Calculated properties

| formula | space group | case | functional | remark | result | experiment |
|---|---|---|---|---|---|---|
| tetragonal HfRuTa6 | I4/mmm, no. 139 | - | PBEsol+DMFT | - | computed electronic band gap 0.00 eV | - |
| rhombohedral CaHfLa2O6 | R-3, no. 148 | - | LMBJ | - | computed electronic band gap 4.63 eV | - |
| Li9BiSb2 | Immm | +1.5% biaxial strain in the (001) plane, other dimensions held | DD-r²SCANH | - | computed smallest direct gap 1.577 eV | - |
| cubic Pd3Sn | Fm-3m, no. 225 | on the lattice of Li3Sn | DFT (PBEsol) | - | average nearest-neighbour interatomic distance 2.816 Å; ⟨dNN⟩ (Pd site, 8-fold coordination) 2.816 Å | - |
| tetragonal InLa5Se4 | I4/m, no. 87 | -1% uniaxial strain along [110] | r2SCAN meta-GGA | - | V/N 29.8 Å³ per atom | - |
| tetragonal Cu2HfMnS4 | I-42m, no. 121 | +2% biaxial strain in the (010) plane | r²SCAN+rVV10 | - | magnetization M 0.00 μB/atom | - |
| hexagonal CsFeI3 | P6_3/mmc, no. 194 | spins alternating (0001) planes | DFT (PBEsol) | - | computed electronic band gap 0.00 eV | - |
| orthorhombic MnNiPt6V | Fmm2, no. 42 | - | DFT (PBEsol) | - | average DOS within approximately ±0.2 eV of the Fermi level 0.876 states/eV per atom; spin polarisation of the electronic states near the Fermi level -19.36 %; max. atomic spin moment ms 3.314 Bohr magnetons | - |
| MoWCoNi2Si4 | C2 | C2 order with 100% unlike pairs | r²SCAN+rVV10 | - | ΔHf -0.07 eV/atom | - |
| monoclinic PdSe3SnTe | P2_1, no. 4 | +2% uniaxial strain along [010], other dimensions held | r2SCAN meta-GGA | - | average nearest-neighbour interatomic distance 2.552 Å; shortest Pd nearest-neighbour distance 2.467 Å; longest Pd–neighbour distance in the first coordination sphere 2.833 Å | - |
| C8H8N18O8 | P-1 | +1% biaxial strain in the (001) plane | HSE06+D3 | - | computed electronic band gap 2.93 eV | - |
| GeS2 | P42/nmc | +3% uniaxial strain along [001] | HSE06+D3 | - | V/N 23.7 Å³ per atom | unstrained GeS2 (I-42d): volume 22.88 Å³/atom (diffraction) |
| orthorhombic Al3Nb2 | Cmcm, no. 63 | - | r2SCAN meta-GGA | - | V/N 16.4 Å³ per atom | - |
| Fe2NiB2 | P4/mbm | - | DFT-LDA | doubtful | S-wave velocity of the polycrystalline material 4.158 km s⁻¹; elastic Debye temperature θD 693.8 K | - |
| rhombohedral As2In2Sr | R-3m, no. 166 | - | vdW-DF3-opt2 | - | V/N 28.6 Å³ per atom | - |
| tetragonal AsMnSrZn | P4/nmm, no. 129 | - | HISS | doubtful | V/N 25.4 Å³ per atom | - |
| trigonal BaGd2Se3 | P-3m1, no. 164 | - | HSE06 hybrid DFT | not the ground state | magnetization M 2.44 μB/atom | - |
| MoSn2S2Se4 | P3m1 | at 6 GPa | r²SCAN+rVV10 | - | V/N 20.7 Å³ per atom | - |
| trigonal Mo2S5TaTe | P3m1, no. 156 | - | HSE06+D3(BJ) | - | average DOS within approximately ±0.2 eV of the Fermi level 0.195 states/eV per atom | - |
| rhombohedral Cl6PtRa | R-3m, no. 166 | +1.5% biaxial strain in the (0001) plane, other dimensions held | SG4 | - | threshold energy for strong absorption (10 per micrometer) 2.428 eV; reflectance (589 nm) 20.71 %; n(589 nm) 2.664; optical constant k at λ = 589 nm 0.119; n(193 nm) 1.804; optical constant k at λ = 193 nm 0.300 | - |
| monoclinic CoNi2 | C2/m, no. 12 | - | DFT (PBEsol) | - | ΔHf -0.01 eV/atom | - |
| orthorhombic GePu | Pnma, no. 62 | +1.5% biaxial strain in the (100) plane | PET-OMat-S (machine-learned potential) | doubtful: it relaxed to a cell whose proportions differ from the given one's by over 8% | energy relative to the unstrained structure 2.526 meV/atom; average in-plane normal stress (+ tensile, − compressive) 1.060 GPa | - |
| orthorhombic Br2Cl2Li2Mg | Cmmm, no. 65 | - | vdW-DF2 | - | ΔHf -1.99 eV/atom | - |
| triclinic C6H6I2N2O | P-1, no. 2 | - | rVV10 | doubtful | average electron effective mass 3.11 mₑ | - |